Calculated properties

As measured, Ba2SiO4 (Pnma) has a formation enthalpy of -549.03 kcal/mol (298 K). Calculations on Ba2SiO4 in Imm2 with HSE yield a formation energy of -2.94 eV/atom. In experiments on CaLu2O4 (Pnma), the volume is 13.29 Å³/atom (diffraction). With PBEsol, at 300 K with vibrations, we obtain for CaLu2O4 in Fd-3m a volume at 300 K with vibrations by PBEsol of 14.88 Å³ per atom. With r²SCAN, we obtain for Mn2YSi2 in I4/mmm a volume of 15.8 Å³/atom. Calculations on hexagonal NiSrO3 with r2SCAN+U yield a density of 5.44 g/cm³ and an energy above competing phases of -32 meV/atom. Calculations on RbNaPb2Se3 in P-1 with r2SCAN with spin-orbit coupling yield a spin splitting at the valence edge in r2SCAN of 0.000 meV, a Rashba coefficient of the valence edge in r2SCAN of 0.00 eV Å, a spin splitting at the conduction edge in r2SCAN of 0.000 meV, a Rashba coefficient of the conduction edge in r2SCAN of 0.00 eV Å and a valley splitting of the valence edge in r2SCAN of 0.000 meV. Experiment gives Be4TeO7 (F-43m) a volume of 9.06 Å³/atom (diffraction). Calculations on Be4TeO7 in F-43m with r²SCAN yield a volume of 9.1 Å³/atom. Calculations on Al2La6As7 in R-3 with GGA-PBE yield a density of 5.62 g/cm³, an energy above competing phases of 28 meV/atom, a cohesive energy of 4.83 eV/atom and a states at Fermi level of 0.22 per eV per atom. When Cs3Sb2Cl9 (P321) is measured, the volume is 33.68 Å³/atom (diffraction). With r²SCAN, we obtain for alpha-Cs3Sb2Cl9 in P-3m1 a volume of 33.9 Å³/atom. Experimentally, YAsO4 (I41/amd) has a volume of 12.40 Å³/atom (diffraction). With r²SCAN, we obtain for scheelite-type YAsO4 a volume of 11.7 Å³/atom. With vdW-DF-cx, we obtain for SnCdCa2S4 in Pmmm a density of 4.09 g/cm³ and an energy above competing phases of 35 meV/atom. With GGA-PBE, we obtain for VNbK2F6 in Fm-3m a formation energy of -2.43 eV/atom. Calculations on Rh3VGe4 in Pm with r²SCAN yield a formation energy of -0.43 eV/atom.